At the optB86b-vdW level, CsReF₆ in #148 (remark: doubtful: it includes the strain energy of another functional's geometry) shows an energy of formation of -2.5 eV per atom. According to HSE, Zr₂CoPtCu₂Al₂ in #115 has a lowest optical phonon at the zone centre (negative if imaginary) of 30.27 cm⁻¹. According to PET-OMat-S (machine-learned potential), LiZr3C2 in P63/mmc has a lowest optical phonon at the zone centre (negative if imaginary) of 14.50 cm⁻¹. According to r²SCAN, Mn₄Co₃Pt in #123 has a lowest optical phonon at the zone centre (negative if imaginary) of 89.89 cm⁻¹. At the BLYP level, InAlPAs in P3m1 (+3% uniaxial strain along [1-100]) shows an energy relative to the unstrained cell of 6.102 meV/atom and a uniaxial stress, positive in tension of 2.502 GPa. At the HISS level, C₂H₇N₃O₂ in #2 (pressurized to 1 GPa) shows a mean electron mass of 2.81 electron masses. According to GGA-PBEsol, Sr₂LaMn₂O₇ in #107 (spins antiparallel between neighbouring (100) planes) has a volume of 12 Å³ per atom. At the PET-OMat-S (machine-learned potential) level, kyanite (Al2SiO5) in P-1 (+3% uniaxial strain along [010], other dimensions held) shows an energy relative to the unstrained cell of 8.760 meV/atom and a uniaxial stress, positive in tension of 9.583 GPa. According to DFT-LDA, Co₃C in #167 has a density of states within about 0.2 eV of the Fermi level of 1.325 states/eV per atom, a spin polarisation near the Fermi level of -58.20 % and a largest spin moment on one atom of 0.793 μB. According to HSEsol, Fe2TeO6 in P42/mnm has a net moment of 1.1 μB per atom. At the PET-OMat-S (machine-learned potential) level, Mg₂Hg₃S₄Se in #119 shows a shear modulus (Hill average) of 16.76 GPa, a Young's modulus (Hill average) of 45.13 GPa, an elastic constant C11 of 77.53 GPa, an elastic constant C12 of 27.94 GPa, an elastic constant C13 of 42.69 GPa and an elastic constant C33 of 59.36 GPa. According to MACE-MPA-0 (machine-learned potential), Hf₂MoCd in #123 has a volume of 20 Å³ per atom. According to TM, PbIn2SnO6 in R-3 (at 3 GPa) has a mean electron mass of 0.29 electron masses. According to r²SCAN, CoPdPt₆Ge₄ in #6 has a density of states within about 0.4 eV of the Fermi level of 0.316 states/eV per atom. According to Stillinger-Weber (force field), Cd₂Hg₂STe₃ in #156 (remark: without LO-TO splitting) has a top optical phonon of 314 cm⁻¹. At the HSE06+D3(BJ) level, C₄H₁₂F₄O₂Se₂Sn₂ in #2 (pressurized to 2 GPa) shows a theoretical band gap of 4.6 eV. According to PET-MAD-S 1.6 (machine-learned potential), Cd₂Hg₃S₅ in #160 has a volume of 26 Å³ per atom. At the LAK level, MgSiO3 post-perovskite in Cmcm shows a volume of 8 Å³ per atom. When MgSiO3 (Pbca) is measured, the volume is 10.42 Å³/atom (diffraction). According to GAM, K2Ga2As3 in P21/c has a hole mass (harmonic mean over directions) of 0.411 m_e. At the HSE level, Rb3Cs3Cd6AsP5 in P31m (-2.25% uniaxial strain along [1-100], other dimensions held) shows a theoretical band gap of 0.8 eV. According to GGA-PBEsol, Ti₄CoPt in #123 has a net moment of 0.1 μB per atom. At the GGA-PBEsol level, GdPd₂P₂ in #139 shows an energy of formation of -1.0 eV per atom. According to PET-OMat-S (machine-learned potential), YRhP in #109 has an elastic constant C44 of 36.34 GPa, a Poisson's ratio (Hill average) of 0.383, a longitudinal speed of sound in a polycrystal of 5.259 km/s, a transverse speed of sound in a polycrystal of 2.292 km/s and an elastic Debye temperature of 290.0 K. At the r²SCAN level, NbO₂ in #61 shows a volume of 11 Å³ per atom. As measured, NbO2 (I41/a) has a volume of 11.69 Å³/atom (diffraction). At the r²SCAN level, Cu₄AgSn in #5 shows a mean distance from the Ag site to its 12 nearest neighbours of 2.724 Å. At the vdW-DF3-opt1 level, BN in #42 shows a volume of 9 Å³ per atom. Experiment gives BN (F-43m) a volume of 5.91 Å³/atom (diffraction). According to MACE-MPA-0 (machine-learned potential), TiFePtNi in #99 has a volume of 14 Å³ per atom. According to revTPSS, rock-salt SrO in Fm-3m has a volume of 17 Å³ per atom. When SrO (Fm-3m) is measured, the volume is 17.01 Å³/atom (diffraction). According to MACE-MPA-0 (machine-learned potential), Pt₃Mn₄ in #146 (pressurized to 5 GPa) (remark: not the ground state) has a volume of 14 Å³ per atom. According to HSE, Pu₄SeS₃ in #221 has a theoretical band gap of 0.0 eV. According to HSE06+D3(BJ), C₈H₁₄O₄ in #1 (-1% equibiaxial strain in (010)) (remark: doubtful: the cell may not be fully relaxed) has a theoretical band gap of 6.8 eV. At the rVV10 level, Pb₃CdSSe₃ in #44 (uniaxially strained by +2% along [100]) shows an energy relative to the unstrained cell of 1.994 meV/atom and a uniaxial stress, positive in tension of 1.133 GPa.